According to GGA-PBE, Ti2SrSnO6 in No. 123 has a volume of 12 Å³/atom.
At the GGA-PBE level, Co5NbSc2B2 in No. 127 shows a volume of 12 Å³/atom.
At the MACE-MPA-0 (machine-learned potential) level, NiCu5 in R-3m shows a volume of 14 Å³/atom.
According to r²SCAN, Ti2ZrPb3O9 in No. 65 (under an applied pressure of 8 GPa) has a volume of 12 Å³/atom.
At the MACE-MPA-0 (machine-learned potential) level, VTa3Se10 in No. 8 (remark: doubtful: it relaxed to a cell whose proportions differ from the given one's by over 8%) shows a volume of 31 Å³/atom.
At the PBE+D3(BJ) level, ScAsSe2Te in No. 160 shows a volume of 24 Å³/atom.
According to SevenNet-0 (machine-learned potential), PtPdTe2 in No. 164 (under an applied pressure of 1 GPa) has a volume of 22 Å³/atom.
At the r²SCAN level, simple cubic elemental antimony (under an applied pressure of 4 GPa) shows a volume of 28 Å³/atom. Experiment gives Sb (Pm-3m) at ambient pressure a volume of 31.55 Å³/atom (diffraction).